Q: What does DFT (PBEsol) give for HZO (space group P2_1, #4)?
A: The shortest bond length from O to its first coordination sphere is 2.034 Å and the maximum distance from O to its first-shell neighbors is 2.242 Å.

Task: estimate the DFT (r2SCAN) result for CrCuLi6F12 (space group R-3, #148).
Answer: magnetization M 0.05 μB/atom

Q: What does PET-OMat-S (machine-learned potential) give for Co3Fe (space group C2/m, #12)?
A: The lowest Γ-point phonon frequency excluding acoustic modes (imaginary reported as negative) is 125.3 1/cm.

Q: What does rev-vdW-DF2 give for GeGa2Te4 (space group R3m, #160) ((0001) biaxial strain, ε∥ = +1.6%, ε⊥ = 0) (remark: doubtful)?
A: The near-Fermi-level density of states (DOS, window half-width ≈ 0.2 eV) is 0.278 states/eV per atom.

Task: estimate the rev-vdW-DF2 result for MoWSeTe2S (space group P3m1, #156) (ε_biax = +0.5% in the (0001) plane) (remark: doubtful).
Answer: average electron effective mass 0.90 m_e

Task: estimate the PBE+D3(BJ) result for Ga2In2SSe3 (space group P3m1, #156) (ε_biax = +2% in the (0001) plane).
Answer: V/N 26.6 Å3/atom

Task: estimate the rVV10 result for Cu3GeO4 (space group Cm, #8) (cell parameters taken from Sn3GeO4).
Answer: near-Fermi-level density of states (DOS, window half-width ≈ 0.2 eV) 0.773 states/eV per atom, spin polarization near EF 2.59 % and highest spin moment of any atom 0.091 Bohr magnetons

Task: estimate the DFT (PBE) result for Zn5MgO6 (space group Cm, #8) (ε_biax = +0.8% in the (001) plane).
Answer: maximum distance from Zn to its first-shell neighbors 2.021 Å and strain component in the direction normal to (001) -0.764 %

Task: estimate the PET-OMAD-S (machine-learned potential) result for CsRbPbBrI5 (space group Imm2).
Answer: V/N 42.0 Å3/atom

Q: What does DFT (PBE) give for AgAu3Pd4 (space group C2/m, #12) (ε_biax = +1.5% in the (100) plane)?
A: The near-Fermi-level density of states (DOS, window half-width ≈ 0.2 eV) is 0.606 states/eV per atom and the mean in-plane normal stress in the tension-positive convention is 2.227 GPa.

Task: estimate the revTPSS result for Sn2GeSi (space group R3m) (remark: doubtful: it includes the strain energy of another functional's geometry).
Answer: formation enthalpy 0.08 eV per atom

Task: estimate the PBE+D3(BJ) result for zirconium tetrachloride (space group P2/c, #13) (+2.25% [010]/[001] shear strain) (remark: doubtful).
Answer: average electron effective mass 3.19 m_e

Q: What does MACE-MPA-0 (machine-learned potential) give for Al3Ga2P3As2 (space group R3m, #160) (uniaxial strain ∥ [0001]: +2.25%, transverse dimensions constant)?
A: The E_strain is 5.229 meV atom⁻¹ and the σ (uniaxial, tension positive) is 3.364 GPa.

Task: estimate the PBE+D3(BJ) result for Sn2S2SeTe (space group P3m1).
Answer: formation enthalpy -0.34 eV per atom

Task: estimate the PET-OMat-S (machine-learned potential) result for Ni2PdIrSi4 (space group Pm, #6).
Answer: K0 168 GPa

Task: estimate the PBE0@PBE result for hexagonal zinc telluride (space group P6_3mc, #186).
Answer: calculated direct band gap 2.975 eV
Experiment gives ZnTe (P63mc) a band gap of 2.3 eV (nanostructure, micro-photoluminescence of single nanowires at room temperature).

Task: estimate the DFT (r2SCAN) result for SnInAu9Sb (space group P4mm, #99).
Answer: near-Fermi-level density of states (DOS, window half-width ≈ 0.4 eV) 0.320 states/eV per atom

Task: estimate the DFT (PBEsol) result for AlScGaInO6 (space group R3, #146) (under uniaxial strain of +0.5% in the [0001] direction).
Answer: a-axis length 5.162 Å, c-axis length 13.82 Å, theoretical density 5.506 g/cm³, mean nearest-neighbor separation 1.967 Å, shortest bond length from Ga to its first coordination sphere 1.965 Å and maximum distance from Ga to its first-shell neighbors 2.117 Å

Task: estimate the DFT (PBEsol) result for AlGa3Sb4 (space group Pmm2, #25) (under uniaxial strain of -0.75% in the [010] direction) (remark: doubtful: the gap is so narrow that the bands may be inverted).
Answer: hole effective mass mh* harmonically averaged over directions 0.057 m_e

Q: What does DFT (PBEsol) give for SrCaLi2H6 (space group P4/mmm, #123)?
A: The theoretical density is 2.482 g/cm³, the mean nearest-neighbor separation is 1.969 Å, the a-axis length is 3.667 Å, the c-axis length is 7.344 Å and the average of the 12 shortest interatomic distances from the Ca site is 2.561 Å.

Q: What does rVV10 give for In3Au3Co2 (space group P3m1, #156) (under uniaxial strain of -1.5% in the [0001] direction)?
A: The a-axis length is 3.954 Å, the c-axis length is 12.75 Å, the theoretical density is 10.13 g/cm³, the mean nearest-neighbor separation is 2.652 Å, the shortest bond length from Au to its first coordination sphere is 2.461 Å and the maximum distance from Au to its first-shell neighbors is 2.941 Å.

Task: estimate the GFN1-xTB (tight binding) result for Al2GaAs3 (space group P3m1).
Answer: V/N 22.4 Å3/atom

Task: estimate the optB86b-vdW result for a sheet of CrOBr (-3% biaxial strain in its plane).
Answer: electron affinity 4.52 eV

Task: estimate the DFT (PBEsol) result for cobalt ferrite (space group Fd-3m, #227) (ε_biax = -3% in the (001) plane).
Answer: V/N 9.1 Å3/atom